First-principles data

Mn5Ga2Si (I4/mmm) | r²SCAN | net magnetization: 0.84 Bohr magnetons per atom
KLaTeS (R3m) | r2SCAN+rVV10 | electron effective mass in the ab plane: 0.65 m_e | electron m* (∥ c): 0.73 m_e
Cs7O2Br3 (I4/mmm) | r2SCAN+rVV10 | average volume per atom: 39.3 Å³ per atom
Be₂(BO₃)F (R3̄c, #167) | r²SCAN | electron DOS effective mass: 0.62 m_e | N_C (300 K): 1.2e+19 per cm³ | spacing of the two lowest CBs: 1.93 eV | hole mass: 2.3 m_e | density of states effective mass of holes: 3.7 m_e | effective density of states in the valence band at 300 K: 1.8e+20 per cm³
InHf₄Te₈ (R3̄m, #166) | r2SCAN+rVV10 | small-sphere absorption in water over the 400–700 nm range: 17 μm²/μm³ | small-sphere absorption in water over the 700–1350 nm range: 4.1 μm²/μm³
MgIn (R3̄m, #166) | r²SCAN | average volume per atom: 23.3 Å³ per atom [expt.: MgIn (P4/mmm): volume 23.03 Å³/atom (diffraction)]
C₇H₈ClCuN₃O₂ (P1̄, #2) | HSE06 | computed minimum direct energy gap: 3.53 eV
Sr₂ScWO₆ (P2₁/c, #14) | r2SCAN+U | W-projected spin moment magnitude from a calculation with spin-orbit coupling: 0.40 μ_B
Sr₂Bi₂O₅ (Ima2, #46) | r2SCAN shifted to the HSE06 gap + SOC | index of refraction for a-polarized light (589 nm): 2.44 | index of refraction for b-polarized light (589 nm): 2.49 | RI at 589 nm (along c): 2.37
NaIO₂F₂ (Cmcm, #63) | r²SCAN | B/G ratio: 2.28 | speed of sound (longitudinal): 3.57 km/s | speed of sound (transverse waves): 1.88 km/s | mean sound velocity v_m: 2.10 km/s | θ_D: 251 K | κ_L,min: 0.66 W/(m K)
Cm₂PoO₂ (I4/mmm, #139) | r2SCAN shifted to the HSE06 gap | computed onset energy in excess of the band gap E_g: 0.51 eV | threshold energy for direct absorption of 10 per micrometer: 2.49 eV | direct contribution to the absorption coefficient at 589 nm: 4.9 per μm | ideal PCE at 0.5 μm absorber thickness (direct transitions only): 16.8 %
RbCuC2 (P42/mmc) | r²SCAN | electron effective mass in the ab plane: 0.45 m_e | electron m* (∥ c): 0.46 m_e
ScMnPd₂ (Fm3̄m, #225) | r²SCAN | Bader partial charge averaged over Sc sites: 1.65 e | Bader partial charge averaged over Mn sites: 0.70 e | Bader partial charge averaged over Pd sites: -1.17 e
Ti₂PdPtCu₂Ga₂ (P4̄m2, #115) | r²SCAN | ω_p: 2.59 eV | rms Fermi velocity ⟨v_F²⟩^(1/2): 2.98 ×10⁵ m/s | interconnect figure of merit ρλ: 23.3 ×10⁻¹⁶ Ω m² | ω_p,min: 2.52 eV | largest principal value of ω_p: 2.63 eV | electrical resistivity times electron mean free path (ρ·λ) for transport along the best axis: 22.3 ×10⁻¹⁶ Ω m²
Ba₂MnHfO₆ (Fm3̄m, #225) | r2SCAN+U | energy offset ΔE to the next same-spin valence band: 0.00 eV
NbIr2Te6 (C2/m) | r2SCAN+rVV10 | optical dielectric constant (real part, 633 nm): 6.2 | imaginary permittivity ε″ at 633 nm: 15